| compound | symmetry | lab value | theory | volume [A^3/atom] |
|---|---|---|---|---|
| B2O3 | Fdd2 | B2O3 (P3121): volume 9.05 Å³/atom (diffraction) | r2SCAN | 10.7 |
| AuRb | Fm-3m | AuRb (Pm-3m): volume 34.64 Å³/atom (diffraction) | PBE | 45.3 |
| LaO3 | Cmcm | - | r2SCAN | 13.5 |
| ramsdellite MnO2 | Pnma | volume 9.96 Å³/atom (diffraction) | r2SCAN+U+rVV10 | 9.8 |
| BeCaAsH | P3m1 | - | r2SCAN+rVV10 | 14.4 |
| Bi2ZnO4 | Cmmm | - | optB86b-vdW | 15.6 |
| LiCrVF6 | P312 | - | PBE+U | 11.2 |
| BeEuSiO4 | Cc | - | PBE | 12.2 |